Mg2Si (Pnma), Al substituting for Si, 1 in 16; r2SCAN+SOC; density of states within about 0.4 eV of the Fermi level: 0.210 states/eV per atom
rhombohedral YScCSe (R3m), (11-20) slab, 8.9 Å slab; HISS (remark: doubtful: it includes the strain energy of another functional's geometry); surface energy: 1.40 J/m2
Pb2Ti4O9F2 (C2/m); r2SCAN+rVV10; calculated widest gap near the Fermi level: 2.717 eV; calculated gap between filled and empty levels: 2.717 eV; vs measured: band gap = 3.0 eV (powder, UV-visible diffuse reflectance)
L12 NbRh3, (111) slab, 4.4 Å slab; r2SCAN+SOC; calculated band gap: 0.00 eV
orthorhombic Ca5Ir3S4O8 (Amm2); PBEsol (remark: doubtful); volume: 14.7 Å³/atom
hexagonal ScCr6Ge6 (P6/mmm); PBEsol; volume: 13.6 Å³/atom
ScZr3Cu4 (P4/mmm), (110) surface, 4.5 Å film; PBEsol; density of states within about 0.2 eV of the Fermi level: 1.238 states/eV per atom
monoclinic SrLaGa2 (P2_1/m), (010) slab, 4.3 Å slab; r2SCAN; work function: 2.45 eV
hexagonal Ca3PdGa3Ge2 (P-62m); MACE-MPA-0 (machine-learned potential) (remark: without LO-TO splitting); top optical phonon: 195 cm-1
hexagonal Ti3Ir2Ge3 (P-62m), (10-10) slab, 12.2 Å slab; HSE06; calculated band gap: 0.00 eV
cubic HfSb (P2_13), substitutional Zr impurity at the Hf site (Zr_Hf), 1/16 substitution; r2SCAN; substitution energy: -0.40 eV
tetragonal TaFe2Pt (I-4m2); r2SCAN; density of states within about 0.2 eV of the Fermi level: 0.606 states/eV per atom; mean Fermi velocity: 3.624 10⁵ m/s; spin polarisation near the Fermi level: -50.80 %; largest spin moment on one atom: 2.464 μB
tetragonal NaAgIn2Te4 (I-4), substitutional Cd impurity at the Ag site (Cd_Ag), 1/4 substitution; r2SCAN; substitution energy: 0.18 eV
trigonal Y3PdZn3Ge2 (P31m), neutral Zn antisite on the Ge site (Zn_Ge), 54-atom simulation cell; r2SCAN+rVV10; density of states within about 0.4 eV of the Fermi level: 0.396 states/eV per atom
monoclinic Mn4OsSi (P2/m); r2SCAN; density: 9.132 g/cm³; mean distance to the nearest neighbour: 2.626 Å; mean distance from Si to its 12 nearest neighbours: 2.647 Å
KTlTe5 (Cm), neutral Te interstitial, 28-atom cell, from the pure elements; PET-OMat-S (machine-learned potential) (remark: doubtful); defect formation energy: 0.82 eV
tetragonal Sc4Pd3Zn (P4/mmm), neutral Sc vacancy (V_Sc) (next to 8 Pd and 6 Sc), 32-atom simulation cell; r2SCAN; density of states within about 0.4 eV of the Fermi level: 0.638 states/eV per atom
rutile VO2, substitutional H impurity at the O site (H_O), 1/16 substitution; LDA; density of states within about 0.4 eV of the Fermi level: 0.555 states/eV per atom; spin polarisation near the Fermi level: 59.34 %; net spin moment of the cell: 8.863 μB; largest spin moment on one atom: 1.204 μB
trigonal Au2Cu2Sn3Bi (P3m1), (11-20) slab, 4.3 Å slab; PBEsol; calculated band gap: 0.00 eV
Cd3Zn5Te8 (Pmm2), neutral Zn-on-Te antisite (site 2 of 6), 32-atom cell; r2SCAN (remark: doubtful); calculated widest gap near the Fermi level: 0.558 eV
monoclinic In3AlGaSbAs4 (Cm); r2SCAN; density: 5.261 g/cm³; mean distance to the nearest neighbour: 2.540 Å; lattice constant a: 14.14 Å; lattice constant b: 4.249 Å; lattice constant c: 10.43 Å; β of the conventional cell: 119.7 °
triclinic Ga8Te3Se4S (P1), substitutional P impurity at the Se site (P_Se) (site 3 of 4), 1/8 substitution; r2SCAN+D3(BJ) (remark: doubtful: the moment doesn't fit the electron count, so bands are partly filled on this k-mesh); net spin moment of the cell: 0.556 μB; largest spin moment on one atom: 0.065 μB
M-type LuTaO4; AK13; calculated widest gap near the Fermi level: 4.660 eV; calculated gap between filled and empty levels: 4.660 eV
orthorhombic Zr3CP (Cmcm); PBEsol; density of states within about 0.2 eV of the Fermi level: 0.408 states/eV per atom
hexagonal HfNi3Ge2 (P6_3/mmc), neutral Hf vacancy (V_Hf), 36-atom simulation cell; BEEF-vdW; density of states within about 0.4 eV of the Fermi level: 0.594 states/eV per atom
MnPt14Pd (P4/mmm), neutral Pt vacancy (site 2 of 5), 32-atom cell; HSE06 (remark: doubtful); net spin moment of the cell: 21.94 μB
monoclinic MgMnF4 (C2/c), (001) slab, 3.6 Å slab; r2SCAN; electron affinity: 2.55 eV
rhombohedral Na2TcI6 (R-3), substitutional S impurity at the I site (S_I), 1/24 substitution; r2SCAN+rVV10; density of states within about 0.4 eV of the Fermi level: 0.706 states/eV per atom
tetragonal LaPtRhGe2 (P4/nmm), (100) slab, 4.3 Å slab; HSE06 (remark: doubtful: it includes the strain energy of another functional's geometry); surface energy: 1.35 J/m2
tetragonal Pd7CuP2 (I4/mmm), (100) slab, 3.9 Å slab; LDA (remark: doubtful: it includes the strain energy of another functional's geometry); surface energy: 1.70 J/m2
cubic Ta3NbC4 (Pm-3m); LDA; density of states within about 0.4 eV of the Fermi level: 0.326 states/eV per atom
trigonal SnGe10Si (P3m1), neutral Ge vacancy (V_Ge) (site 9 of 10), 48-atom simulation cell; r2SCAN+rVV10; calculated gap between filled and empty levels: 0.000 eV